Calculated properties

DFT (PBE) gives tetragonal O6 Ru1 Sr2 Zr1 (space group P4/mmm) an average volume per atom of 13.6 Å³/atom. DFT (PBE) predicts that CuPt-ordered Ga2AsSb (space group R3m) has an average volume per atom of 26.9 Å³/atom. PET-OMat-S (machine-learned potential) predicts that trigonal Co1 Pt1 Ru1 Si6 (space group P3m1) has an average volume per atom of 14.8 Å³/atom. r2SCAN meta-GGA gives cubic Ca3 Ga1 (space group Fm-3m) (P = 2 GPa) an average volume per atom of 28.3 Å³/atom. r2SCAN+rVV10 predicts that hexagonal Cd1 Se2 Sn1 (space group P-6m2) has an average volume per atom of 33.9 Å³/atom. CHGNet 0.3.0 (machine-learned potential) predicts that cubic Bi1 Rb1 Tl2 (space group Fm-3m) (+0.8% (001) biaxial strain) has an average volume per atom of 36.1 Å³/atom. PET-OMAD-S (machine-learned potential) predicts that rhombohedral Rb1 S2 Y1 (space group R-3m) has an average volume per atom of 26.4 Å³/atom. In the lab, Rb1 S2 Y1 (R-3m) shows a volume of 26.95 Å³/atom (302 K, diffraction). SevenNet-0 (machine-learned potential) predicts that orthorhombic Co1 Cu1 Nb1 (space group Imma) (ε_[001] = -2.4%, uniaxial) has an average volume per atom of 13.1 Å³/atom. non-SCC DFTB (tight binding) gives triclinic O2 Si1 (space group P1) (-1% (001) biaxial strain) an average volume per atom of 16.0 Å³/atom. In the lab, unstrained O2 Si1 (P1) shows a volume of 14.74 Å³/atom (diffraction). DFT (PBEsol) predicts that tetragonal Ba1 Cd1 Sb2 (space group I4/mmm) (-4.5% (001) biaxial strain) has an average volume per atom of 29.2 Å³/atom. PBE+U predicts that orthorhombic Cu5 Eu2 Ni5 (space group Pmmm) has an average volume per atom of 14.9 Å³/atom. MACE-MPA-0+D3(BJ) (machine-learned potential) gives trigonal Cd3 S1 Se5 Zn3 (space group P3m1) an average volume per atom of 25.2 Å³/atom. DFT (PBEsol) gives monoclinic Ge1 N4 Si2 (space group P2_1/m) (-2.4% (100) biaxial strain) an average volume per atom of 10.7 Å³/atom. PET-MAD-S 1.6 (machine-learned potential) predicts that tetragonal Al2 As1 P1 (space group P-4m2) has an average volume per atom of 21.7 Å³/atom. DFT (PBEsol) gives β-Si3N4 (space group P6_3/m) (+1% (0001) biaxial strain) an average volume per atom of 10.6 Å³/atom. In experiments on unstrained Si3N4 (P63/m), the volume is 10.39 Å³/atom (150 K, diffraction). MACE-MPA-0+D3(BJ) (machine-learned potential) predicts that trigonal Ga1 In1 O6 Sc2 (space group P-3m1) (-0.8% (0001) biaxial strain) has an average volume per atom of 12.2 Å³/atom. DFT (PBE) gives ZrWGa6 (space group C2/m) (+1% biaxial strain in the (010) plane) an average volume per atom of 16.6 Å³/atom. DFT (PBE) predicts that CrTiC2 (space group R-3m) (remark: doubtful) has an average volume per atom of 9.2 Å³/atom. PET-OMat-S (machine-learned potential) gives tetragonal Er1 S2 (space group P4/nmm) an average volume per atom of 19.3 Å³/atom. DFT-LDA gives tetragonal Ir1 Mn6 N2 Ni1 (space group P4/mmm) (P = 5 GPa) an average volume per atom of 9.6 Å³/atom. r2SCAN meta-GGA gives alpha-Ti (+1.5% (0001) biaxial strain) an average volume per atom of 17.6 Å³/atom. In the lab, unstrained Ti (P63/mmc) shows a volume of 17.64 Å³/atom (diffraction). WC gives L10 NiZn (space group P4/mmm) (ε_[110] = +0.5%, uniaxial) an average volume per atom of 11.5 Å³/atom. Experiment gives unstrained NiZn (P4/mmm) a volume of 12.19 Å³/atom (diffraction). DFT (PBE) gives rock salt AgBr an average volume per atom of 24.9 Å³/atom. In experiments on it, the volume is 24.07 Å³/atom (diffraction). DFT-LDA gives In3GaP4 (space group Pm) an average volume per atom of 23.5 Å³/atom. SCAN gives B2 ZrRu (space group Pm-3m) an average volume per atom of 17.3 Å³/atom. In experiments on ZrRu (Pm-3m), the volume is 17.16 Å³/atom (diffraction). DFT (PBEsol) gives cubic Ga6 La1 (space group Pm-3m) an average volume per atom of 28.1 Å³/atom. DFT (PBE) gives CsH2PO4 (space group P21/m) (-1.5% biaxial strain in the (001) plane) an average volume per atom of 15.1 Å³/atom. Experimentally, unstrained CsH2PO4 (P21/m) has a volume of 14.67 Å³/atom (diffraction). GFN1-xTB (tight binding) gives HfTi3O8 (space group C2/m) an average volume per atom of 9.7 Å³/atom. vdW-DF-cx gives 2H-AgGaO2 (space group P63/mmc) an average volume per atom of 12.2 Å³/atom. In the lab, AgGaO2 (Pna21) shows a volume of 13.59 Å³/atom (293 K, diffraction). revPBE gives cubic Ge1 Se4 Sr3 (space group Pm-3m) an average volume per atom of 30.4 Å³/atom. DFT-LDA gives rhombohedral Pb5 Se1 Te4 (space group R-3m) an average volume per atom of 31.0 Å³/atom. SevenNet-l3i5 (machine-learned potential) predicts that hexagonal Ir11 Ni1 (space group P-6m2) (ε_[1-100] = -1.2%, uniaxial) has an average volume per atom of 14.3 Å³/atom.